First-principles data

An isolated sheet of ZrV<sub>2</sub>O<sub>6</sub>H<sub>2</sub> in P-3m1 (2L) was studied in HSE03, where its calculated band gap equals 4.0 eV.
A (110) thin film of LiZnN (thickness t ≈ 10 Å) was studied in rVV10, where its calculated band gap equals 0.5 eV.
anatase-type ZrO2 in I41/amd was studied in rSCAN, where its calculated band gap equals 4.4 eV. In experiments on ZrO2 (P21/c), the band gap is 5.5 eV.
Within LDA, alpha-SnSe is found to have a calculated band gap of 0.4 eV. Measurements on it find a band gap of 0.8 eV (orthorhombic layered (GeS type), single crystal, 300 K, optical reflectance).
MgSnAs<sub>2</sub>(11-20) surface in R3m (4.3 Å thick layer) was studied in PBE, where its calculated band gap equals 1.3 eV.
MgGeAs<sub>2</sub>(010) surface in Pna2<sub>1</sub> (8.4 Å thick layer) was studied in HSE06@PBE, where its calculated band gap equals 1.7 eV.
Within optB88-vdW, a sheet of HfZrSe4 is found to have a calculated band gap of 0.5 eV.
Within WC, rock-salt CdO(110) surface (10.0 Å thick layer) is found to have a calculated band gap of 0.0 eV. In the lab, bulk CdO (rock-salt, Fm-3m) shows a band gap of 0.8 eV (298 K, indirect).
Within r²SCAN, ordered Ta<sub>0.5</sub>Nb<sub>0.5</sub>As<sub>0.5</sub>P<sub>0.5</sub>(010) surface in Imm2 (3.4 Å thick layer) is found to have a calculated band gap of 0.2 eV.
ordered InP<sub>0.5</sub>Sb<sub>0.5</sub> in P3m1 was studied in RPBE, where its calculated band gap equals 0.0 eV.
ordered PbSe<sub>0.6</sub>Te<sub>0.4</sub>(100) surface in C2/m (6.5 Å thick layer) was studied in HSE06, where its calculated band gap equals 0.8 eV.
Within LDA, an isolated sheet of 1T-HfSe<sub>2</sub> in P-3m1 (2L) is found to have a calculated band gap of 0.3 eV. Experimentally, HfSe2 (P-3m1) has a band gap of 1.13 eV (n-type).
In2Ga2As3P in Fmm2 was studied in PBEsol (remark: doubtful: the gap is so narrow that the bands may be crossed or inverted), where its calculated band gap equals 0.1 eV.
Within r2SCAN+D4, Li<sub>2</sub>SiO<sub>3</sub>(110) surface in Cmc2<sub>1</sub> (4.6 Å thick layer) is found to have a calculated band gap of 4.7 eV.
Cd<sub>2</sub>AsCl(11-20) surface in R3m (4.4 Å thick layer) was studied in PBEsol, where its calculated band gap equals 1.9 eV.
Within PBE, the (11-20) surface of HfTiSbP in P63mc (3.7 Å film) is found to have a calculated band gap of 0.0 eV.
Within HSE06@PBE, CdI2-type GeI2 in P-3m1 is found to have a calculated band gap of 2.6 eV. Experiment gives it a band gap of 2.59 eV (optical measurement).
A sheet of Sn2SSe3 in Pc (1 layer) was studied in HSE06@PBE, where its calculated band gap equals 1.6 eV.
MgO(110) surface (4.5 Å thick layer) was studied in PBEsol, where its calculated band gap equals 1.3 eV. In experiments on bulk MgO (rock-salt, Fm-3m), the band gap is 8.0 eV (approximate value).
CaMnBi<sub>2</sub> in P4/nmm was studied in LDA (remark: not the ground state), where its calculated band gap equals 0.0 eV. Experimentally, it has a band gap of 0 eV (a metal, no gap).
Na<sub>3</sub>SI in Pm-3m was studied in HSE06, where its calculated band gap equals 3.5 eV.
Within HSE06@PBE, BaAg<sub>2</sub>S<sub>2</sub>(11-20) surface in P-3m1 (6.6 Å thick layer) is found to have a calculated band gap of 2.1 eV.
Within PBE0@PBE, ordered Sn<sub>0.5</sub>Si<sub>0.5</sub>O<sub>2</sub> in C222<sub>1</sub> is found to have a calculated band gap of 5.6 eV.
Within LDA, Ti4CN in I-4m2 is found to have a calculated band gap of 0.0 eV.